formula, space group, system, experimental value, functional, remark, volume [Å^3/atom]
orthorhombic PtCu, "Pmmn, No. 59", -, -, r2SCAN, -, 14
orthorhombic BaSrHgAs2, "Cmc2_1, No. 36", -, -, MS-B86bl, -, 31
tetragonal CuInSiS4, "I-4, No. 82", -0.5% biaxial strain in the (001) plane, -, vdW-DF-cx, -, 21
orthorhombic NbPtMo2Se8, "Pmm2, No. 25", -, -, r2SCAN+D3(BJ), -, 21
hexagonal YCuSi, "P-6m2, No. 187", -, YCuSi (P63/mmc): volume 18.49 Å³/atom (diffraction), SevenNet-l3i5 (machine-learned potential), -, 19
B2 NiMn, -, +4.5% uniaxial strain along [001], unstrained NiMn (Pm-3m): volume 13.23 Å³/atom (diffraction), MEAM (force field), -, 11
rhombohedral In5Al2AsSb6, "R3m, No. 160", -, -, r2SCAN, -, 33
tetragonal MgLa2, "P4/mmm, No. 123", -, -, PET-OMat-S (machine-learned potential), -, 34
KAu2PSe4, I222, -, -, HSE06, -, 30
monoclinic Mg2La2Ag2Si3Ge, "C2, No. 5", -, -, r2SCAN+SOC, -, 21
rhombohedral InGaAl3Sb5, "R3m, No. 160", -, -, PET-MAD-S 1.6 (machine-learned potential), -, 30
rutile iridium oxide, -, +2% uniaxial strain along [110], unstrained IrO2 (P42/mnm): volume 10.68 Å³/atom (diffraction), mBEEF, -, 11
trigonal magnesium germanium nitride, "P3m1, No. 156", -1% uniaxial strain along [0001], -, PET-MAD-S 1.6 (machine-learned potential), -, 12
monoclinic Pt6Si3Ge, "C2/m, No. 12", -, -, PET-OMat-S (machine-learned potential), -, 16
tetragonal TaTiN, "P4/nmm, No. 129", -, -, PBEsol, -, 12
tetragonal ErNbSi, "P4/nmm, No. 129", -, -, HSE06, "doubtful: the run may have ended in a false, metastable or unconverged electronic or spin state", 21
tetragonal BaCa4Cd, "P4/mmm, No. 123", -, -, MS-B86bl, -, 43
SrCuBiF, P4/nmm, -, -, PET-MAD-S 1.6 (machine-learned potential), -, 22
monoclinic BaHfAs2O8, "C2/m, No. 12", -, -, SevenNet-0+D3(BJ) (machine-learned potential), -, 16
orthorhombic ScPdAg, "Fmm2, No. 42", -, -, r2SCAN, -, 18
orthorhombic CoBiS, "Pmn2_1, No. 31", +0.75% biaxial strain in the (010) plane, -, r2SCAN+SOC, -, 18
TaCdI4, C2/m, -, -, r2SCAN+D3(BJ), doubtful: two programs disagree under rVV10, 34
tetragonal RhSn2, "I4/mcm, No. 140", +2% biaxial strain in the (110) plane, unstrained RhSn2 (I4/mcm): volume 19.25 Å³/atom (diffraction), PBEsol, -, 20
triclinic MgBePb2P2As2, "P1, No. 1", -, -, HSE06, -, 25
orthorhombic In2GaBSb3P, "Pmm2, No. 25", -, -, HSE06, -, 26
hexagonal Cs2AgAuTe2, "P-6m2, No. 187", +0.5% uniaxial strain along [0001], -, HSE06, -, 38
monoclinic ScInAl2N4, "C2/m, No. 12", -0.8% biaxial strain in the (100) plane, -, r2SCAN, -, 10
monoclinic SnSi6C, "Pm, No. 6", -, -, SOGGA11, -, 18
monoclinic CdSnZn2Te4, "C2/m, No. 12", -, -, PET-MAD-S 1.6 (machine-learned potential), -, 27
scheelite-type scandium vanadate, "I4_1/a, No. 88", +0.75% biaxial strain in the (001) plane, "unstrained ScVO4 (I41/amd): volume 11.79 Å³/atom (296 K, diffraction)", r2SCAN+rVV10, -, 10
NaAgTe, P4/nmm, -, -, HSE06, -, 26
tetragonal Ti4MoNi, "P4/mmm, No. 123", -, -, EAM (force field), -, 16